compound & symmetry & system & functional & remark & result & experiment \\
\hline
LiH2SeI & Pmma & Sb substituting for Se, 1 in 8 & DD-r2SCANH & - & calculated gap between the highest occupied and lowest unoccupied levels 3.017 eV; total spin magnetic moment of the cell 1 μ_B & - \\
Rb$_2$Li$_4$SbBi & No. 25 & neutral vacant Rb site (site 2 of 2), simulation box of 32 atoms & LDA & doubtful & total spin magnetic moment of the cell 0.000 μ_B; largest on-site spin moment 0.000 μ_B & - \\
Cd$_2$Al$_8$Sb$_2$AsP$_5$Se$_2$ & No. 6 & - & r2SCAN & - & calculated band gap 1.0 eV & - \\
PbAt$_2$ & No. 166 & 2D sheet, layer number N = 1 & HLE17 & - & calculated direct band gap 3.085 eV & - \\
intermetallic Ti$_2$Rh$_3$Cu & No. 164 & - & SOGGA & - & electronic density of states near the Fermi level (within about 0.4 eV) 0.432 states/eV per atom & - \\
zircon-type ScVO4 & I41/amd & Ir substituting for Sc, 1 in 6 & r2SCAN+rVV10 & - & ΔE$_{sub}$ 10.2 eV & - \\
intermetallic TaPd$_6$Zn & No. 123 & - & r2SCAN & - & electronic density of states near the Fermi level (within about 0.4 eV) 0.426 states/eV per atom & - \\
Sn5S9Se & P3m1 & - & HSE06+D3(BJ) & - & calculated largest energy gap near the Fermi level 1.592 eV; calculated gap between the highest occupied and lowest unoccupied levels 1.592 eV & - \\
Mg3ZnGa4 & Immm & - & MACE-MPA-0 (machine-learned potential) & - & B$_0$ 45 GPa & - \\
Ge4C & C2/m & (110) surface, 7.2 Å film & PBEsol & - & mean nearest-neighbor separation 2.074 angstrom; z$_{max}$ − z$_{min}$ of the slab's atomic positions 7.249 angstrom; minimum interatomic distance 1.981 angstrom & - \\
CsSnFBr2 & P21/m & (010) surface, 6.6 Å film & r2SCAN & - & surface energy γ 0.2 J/m2 & - \\
γ-Si$_3$N$_4$ & No. 227 & substitutional Mg impurity at the Si site (6-fold site), dopant: Mg, 16.7% & TPSS & - & calculated largest energy gap near the Fermi level 2.134 eV; calculated gap between the highest occupied and lowest unoccupied levels 0.000 eV & undoped Si3N4 (cubic spinel, Fd-3m): band gap 4.8 eV (powder, soft X-ray absorption and emission spectroscopy) \\
intermetallic NiAl & No. 164 & neutral vacant Ni site (next to 12 Ni), simulation box of 54 atoms & r2SCAN & - & average outward movement of the atoms coordinating the defect site 0.014 angstrom; largest atomic shift in the host crystal 0.087 angstrom & - \\
intermetallic ZrPd$_2$Al$_5$ & - & (100) thin film, ~10 Å thick, indexed on the ordered crystal's axes, outermost Al replaced by Cd & PBEsol & - & work function Φ 4.4 eV & - \\
Fe & No. 225 & - & AM05 & doubtful & electronic density of states near the Fermi level (within about 0.4 eV) 1.659 states/eV per atom & - \\
Ta2CoSi2 & C2/m & (100) surface, 4.2 Å film & PBEsol & - & work function Φ 4.4 eV & - \\
intermetallic MgRh$_2$Zn & No. 123 & neutral Rh-on-Mg antisite defect, 32-atom host supercell, chemical potentials taken from the elemental phases & PET-OMAD-S (machine-learned potential) & - & formation enthalpy 1.2 eV & - \\
Sn$_3$S$_4$Te$_2$ & No. 12 & - & HSE06+D3(BJ) & - & calculated band gap 0.0 eV & - \\
intermetallic HfTi$_3$MoIr$_3$ & No. 15 & - & r2SCAN & - & formation energy -0.9 eV per atom & - \\
TaRu2 & I41/amd & (001) surface, 6.0 Å film & PBEsol & - & work function Φ 4.9 eV & - \\
wadsleyite (Mg$_2$SiO$_4$) & No. 74 & substitutional Fe impurity at the Mg site (site 2 of 3), 1/16 substitution & r2SCAN & - & total spin magnetic moment of the cell 4 μ_B; largest on-site spin moment 3.485 μ_B & - \\
CdIn2S2Se2 & C2 & Pb substituting for In (site 1 of 2), 1 in 10 & PBEsol & - & ΔE$_{sub}$ 1.4 eV & - \\
2H-WTe2 & P63/mmc & Ca substituting for W, 1 in 8 & r2SCAN+rVV10 & - & ΔE$_{sub}$ 0.1 eV & - \\
SnGe2STe2 & P3m1 & Pb substituting for Ge (next to 3 S and 3 Te), 1 in 8 & LAK & doubtful: it includes the strain energy of another functional's geometry & ΔE$_{sub}$ -1.0 eV & - \\
calcium zinc oxide Ca$_3$ZnO$_4$ & No. 65 & neutral vacant O site (next to 5 Ca and 1 Zn), 32-atom host supercell, chemical potentials taken from the elemental phases & r2SCAN & - & formation enthalpy 6.3 eV & - \\
intermetallic Pt$_{12}$Pd$_3$Ga & No. 123 & neutral vacant Pt site (site 3 of 5), 32-atom host supercell, chemical potentials taken from the elemental phases & MS1 & doubtful: it includes the strain energy of another functional's geometry & formation enthalpy 1.4 eV & - \\
magnesium ruthenium oxide MgRuO$_4$ & No. 14 & (001) surface, 10.0 Å slab & WC & - & calculated band gap 0.0 eV & - \\
BaLaAu4 & - & (11-20) film, about 7 Å thick (on the ordered crystal's own axes), with Pt for the outermost Au & HSE06 & doubtful & electronic density of states near the Fermi level (within about 0.2 eV) 0.275 states/eV per atom & - \\
L10 PdHg & - & - & PBEsol & - & electronic density of states near the Fermi level (within about 0.4 eV) 0.294 states/eV per atom & - \\
vanadium cobalt nickel silicide VCoNi$_2$Si$_5$ & No. 44 & - & vdW-DF3-opt1 & - & calculated band gap 0.0 eV & - \\
HgZn$_2$S$_2$Te & No. 156 & substitutional P impurity at the Te site (next to 4 Zn), 1/8 substitution & r2SCAN+rVV10 & doubtful & total spin magnetic moment of the cell 0.000 μ_B; largest on-site spin moment 0.000 μ_B & - \\
sodium cobalt tin oxide Na$_2$CoSnO$_4$ & No. 10 & substitutional N impurity at the O site (3-fold site), 1/16 substitution & r2SCAN & - & lattice parameter along the a axis 5.451 angstrom; unit-cell edge length b 3.112 angstrom; length of lattice vector c 5.687 angstrom; average bond length at the dopant site (3 nearest neighbors) 1.993 angstrom; change in average atomic volume 0.160 % & - \\